Q: What does LDA give for Ga2ScYO6 [P2_1/c] (ε_biax = -3% in the (001) plane)?
A: The calculated band gap is 2.5 eV.

Q: What does PBE give for SiIn [F-43m]?
A: The density is 4.179 g/cm³, the mean distance to the nearest neighbour is 2.642 Å, the lattice constant a is 6.101 Å and the shortest distance from In to another atom is 2.642 Å.

Q: What does PBEsol give for HfZr3O8 [Pmm2] (+3% biaxial strain in the (010) plane)?
A: The volume is 12 Å³ per atom.

Q: What does r²SCAN give for Heusler MnCo2Si [Fm-3m]?
A: The elastic Debye temperature is 615.2 K.
As measured, it has a Debye temperature of 520 K (calorimetric, low-temperature specific heat).

Task: estimate the PW91 result for Zn2AgCo [P4/mmm] (ε_biax = -0.5% in the (001) plane) (remark: doubtful).
Answer: density of states within about 0.2 eV of the Fermi level 0.544 states/eV per atom

Q: What does LDA give for NiCo3Si8 [Pmmm]?
A: The density of states within about 0.4 eV of the Fermi level is 0.283 states/eV per atom.

Q: What does PBE+U give for Sn4TmEu3Li4 [P6_3mc]?
A: The lattice constant a is 9.738 Å and the lattice constant c is 7.684 Å.

Task: estimate the LDA result for V2SSe3 [P3m1] (ε_biax = -1% in the (0001) plane) (remark: doubtful).
Answer: volume 18 Å³ per atom

Task: estimate the GW (G0W0 from PBE) result for Al5InN6 [P3m1] (at 20 GPa).
Answer: calculated band gap 2.9 eV

Task: estimate the PBEsol result for zirconium germanate (ZrGeO4) [I-4m2].
Answer: elastic constant C33 262.1 GPa, elastic constant C44 40.03 GPa, Poisson's ratio (Hill average) 0.361, longitudinal speed of sound in a polycrystal 7.139 km/s, transverse speed of sound in a polycrystal 3.330 km/s and elastic Debye temperature 482.2 K

Task: estimate the mBJ result for Pb5SSe4 [Immm] (+3.6% uniaxial strain along [001], other dimensions held).
Answer: hole mass (harmonic mean over directions) 0.185 m_e

Task: estimate the MACE-MPA-0 (machine-learned potential) result for NiIrSi4 [R-3m].
Answer: volume 15 Å³ per atom

Q: What does PBEsol give for SnPbSeTe [Pmm2]?
A: The volume is 30 Å³ per atom.

Q: What does HSE06@PBE give for gallium nitride (GaN) [Fmm2]?
A: The calculated band gap is 1.9 eV.
In experiments on GaN (P63mc), the band gap is 3.39 eV (300 K).

Task: estimate the r²SCAN result for potassium tetrachloropalladate(II) (K2PdCl4) [P4/mmm] (ε_biax = +3.6% in the (100) plane) (remark: doubtful).
Answer: hole mass (harmonic mean over directions) 3.077 m_e

Task: estimate the MACE-MPA-0+D3(BJ) (machine-learned potential) result for LaScAl2O6 [R3].
Answer: formation energy -3.5 eV per atom

Q: What does PET-OMat-S (machine-learned potential) give for VNbC2 [P-6m2] (at 5 GPa)?
A: The volume is 10 Å³ per atom.

Q: What does MACE-MPA-0 (machine-learned potential) give for ZrHf2O6 [Immm]?
A: The formation energy is -3.6 eV per atom.

Task: estimate the MACE-MPA-0 (machine-learned potential) result for GaAlB2N4 [Amm2] (uniaxially strained by +1% along [001]).
Answer: energy relative to the unstrained cell 0.704 meV/atom and uniaxial stress, positive in tension 2.723 GPa

Q: What does MACE-MPA-0 (machine-learned potential) give for pyrite-type platinum diphosphide?
A: The volume is 16 Å³ per atom.
In the lab, it shows a volume of 15.40 Å³/atom (diffraction).

Task: estimate the PBEsol result for TaScB4 [Pmmm] (ε_biax = -1.5% in the (001) plane).
Answer: density of states within about 0.2 eV of the Fermi level 0.113 states/eV per atom

Task: estimate the PBE result for Zn3InPAs2 [P-6m2].
Answer: lattice constant a 3.992 Å, lattice constant c 10.94 Å, density 5.408 g/cm³ and mean distance to the nearest neighbour 2.512 Å

Q: What does PBEsol give for AlScN2 [P4/mmm] (ε_biax = -0.8% in the (110) plane)?
A: The lattice constant a is 3.032 Å, the lattice constant c is 4.281 Å, the density is 4.218 g/cm³, the mean distance to the nearest neighbour is 2.130 Å, the shortest distance from Sc to its first shell of neighbours is 2.130 Å and the longest distance from Sc to its first shell of neighbours is 2.158 Å.

Q: What does PBE0 give for Sc3LuLa4O12 [P-1] (+1.5% [010]/[100] shear strain)?
A: The calculated smallest direct gap is 6.619 eV.